Simulation summary

| Formula | Space group | Case | Functional | Remark | Result | expt. |
|---|---|---|---|---|---|---|
| ScB3N4 | P-43m | - | GGA-PBE | - | volume 7.9 A^3/atom | - |
| PtSi | Pnma | at 12 GPa | GGA-PBE | - | N(E) within ~0.2 eV of EF 0.230 states/eV per atom | - |
| hcp Ni | P63/mmc | - | r²SCAN | doubtful: it includes the strain energy of another functional's geometry | ΔE vs. FCC 45.24 meV/atom | - |
| copper(II) oxide (CuO) | #131 | -1% uniaxial strain along [100] | PET-OMat-S (machine-learned potential) | - | volume 11.0 A^3/atom | unstrained CuO (C2/c): volume 10.11 Å³/atom (diffraction) |
| AlO₆ScY₂ | #146 | - | HSE03 | - | calculated band gap 5.91 eV | - |
| AlAs₅Ga₃Tl | #160 | - | PET-MAD-S 1.6+D3(BJ) (machine-learned potential) | without LO-TO splitting | highest-frequency Γ mode without LO–TO splitting 371 1/cm | - |
| CrTaTe4 | P2/m | no spin | rev-vdW-DF2 | - | N(E) within ~0.4 eV of EF 0.828 states/eV per atom; total energy with respect to the ferromagnetically initialized calculation 495.6 meV per Cr atom | - |
| ordered Ga₀.₅Sc₀.₂₅In₀.₂₅N | #10 | - | r²SCAN | - | crystallographic density Dx 6.863 g cm⁻³; ⟨dNN⟩ 2.161 Å; lattice constant a 5.380 Å; unit-cell edge length b 3.137 Å; lattice parameter c 5.396 Å; cell angle beta (conventional cell) 109.3 degrees | - |
| AlGaMgO₄ | #74 | - | GGA-PBEsol | - | calculated band gap 3.90 eV | - |
| ordered Sc₀.₅In₀.₂₅Al₀.₂₅N | #10 | - | GGA-PBE | - | electron effective mass m* 0.50 m0 | - |
| Th2FeS5 | C2/c | no spin | HSE | - | calculated direct band gap 1.768 eV | - |
| ordered Cd₀.₂₅Hg₀.₇₅S₀.₇₅Se₀.₂₅ | #38 | - | PET-MAD-S 1.6 (machine-learned potential) | - | lowest optical phonon frequency at Γ (imaginary shown as negative) 17.42 1/cm | - |
| RuSiTi | #62 | - | GGA-PBEsol | - | calculated band gap 0.00 eV | - |
| Be₂HgS₃ | #186 | - | RPBE | - | volume 18.3 A^3/atom | - |
| WMoS2Te2 | Cm | - | rev-vdW-DF2 | - | volume 22.3 A^3/atom | - |
| Au₃NiSn₄ | #51 | - | GGA-PBEsol | - | N(E) within ~0.4 eV of EF 0.381 states/eV per atom | - |
| FeLi₁₀Pr₂ | #69 | - | GGA-PBE | - | formation energy from the elements 0.18 eV atom⁻¹ | - |
| rock-salt ZrN | Fm-3m | +0.75% biaxial strain in the (001) plane | r²SCAN | - | volume 12.2 A^3/atom | unstrained ZrN (Fm-3m): volume 11.99 Å³/atom (diffraction) |
| NbO₆Pb₂Ti | #123 | +3% shear strain between [100] and [001] | GGA-PBEsol | doubtful: the k-mesh, or the interpolation on it, may be too coarse | total energy per atom referenced to zero strain 1.822 meV/atom; σ_shear 1.703 GPa | - |
| 2H-PbI2 | P-3m1 | - | r2SCAN+rVV10 | - | calculated band gap 2.59 eV | band gap 2.32 eV (hexagonal, 298 K) |
| ordered PbSe₀.₈₇₅Te₀.₁₂₅ | #12 | +1% biaxial strain in the (100) plane | r²SCAN | - | lattice constant a 15.12 Å; unit-cell edge length b 8.885 Å; lattice parameter c 7.702 Å; crystallographic density Dx 7.976 g cm⁻³; ⟨dNN⟩ 3.102 Å; shortest Te nearest-neighbour distance 3.205 Å | - |
| cadmium(II) sulfide (CdS) | #186 | - | optB88-vdW | - | calculated band gap 0.90 eV | CdS (sphalerite, F-43m): band gap 2.42 eV (298 K) |
| AsB₂Sb | #115 | +1% biaxial strain in the (001) plane | r²SCAN | - | total energy per atom referenced to zero strain 2.478 meV/atom; average in-plane normal stress (+ tensile, − compressive) 2.503 GPa | - |
| Bi₂GeSe₂Te₂ | #25 | - | PET-OMAD-S (machine-learned potential) | without LO-TO splitting | highest-frequency Γ mode without LO–TO splitting 203 1/cm | - |
| Al₄CoNiRu₂ | #166 | - | GGA-PBE | - | volume 12.7 A^3/atom | - |
| NbSi₄TiW₂ | #25 | +2% uniaxial strain along [010] | BLYP | doubtful: it relaxed to a cell whose proportions differ from the given one's by over 8% | volume 16.0 A^3/atom | - |
| Au2AlSn | P-6m2 | - | GGA-PBEsol | without LO-TO splitting | highest-frequency Γ mode without LO–TO splitting 205 1/cm | - |
| InN₅Sc₂Y₂ | #12 | - | GGA-PBE | - | electron effective mass m* 0.36 m0 | - |
| Ge₃LaRh | #107 | -1% biaxial strain in the (001) plane | r²SCAN | - | N(E) within ~0.2 eV of EF 0.295 states/eV per atom; total energy per atom referenced to zero strain 2.319 meV/atom; average in-plane normal stress (+ tensile, − compressive) -1.883 GPa | - |
| sodium aluminium hydride (NaAlH₄) | #119 | - | optB88-vdW | - | calculated direct band gap 2.454 eV | - |
| Mg₂O₃Zn | #164 | -2.4% uniaxial strain along [0001] | r²SCAN | - | volume 9.3 A^3/atom | - |
| Cu2CoSnSe4 | I-42m | +2.4% biaxial strain in the (110) plane, other dimensions held | r²SCAN | - | magnetic moment per atom 0.35 μB/atom | - |